Computed values

Task: estimate the EAM (force field) result for PtTa (space group #129) (remark: doubtful: it relaxed to a cell whose proportions differ from the given one's by over 8%).
Answer: average volume per atom 17.2 A^3/atom

Task: estimate the r2SCAN meta-GGA result for AuRhSc2 (space group #123).
Answer: average volume per atom 18.0 A^3/atom

Task: estimate the PBEsol+D3(BJ) result for LiO (dilithium peroxide) (space group #136) (remark: doubtful: it relaxed to a cell whose proportions differ from the given one's by over 8%).
Answer: average volume per atom 9.2 A^3/atom
As measured, LiO (P63/mmc) has a volume of 8.47 Å³/atom (diffraction).

Q: What does r2SCAN+rVV10 give for PdFe4Hf (space group #216)?
A: The average volume per atom is 13.5 A^3/atom.

Q: What does r2SCAN meta-GGA give for Al3B2As5 (space group #160)?
A: The average volume per atom is 19.2 A^3/atom.

Q: What does HSE06 hybrid DFT give for ZnCd4O5 (space group #79)?
A: The average volume per atom is 12.4 A^3/atom.

Task: estimate the r2SCAN meta-GGA result for RbLiSO4 (lithium rubidium sulphate) (space group #216).
Answer: average volume per atom 16.2 A^3/atom
Experiment gives RbLiSO4 (P21/c) a volume of 15.06 Å³/atom (diffraction).

Q: What does HSE06 hybrid DFT give for Zn6S2Te3Se (space group #1)?
A: The average volume per atom is 24.7 A^3/atom.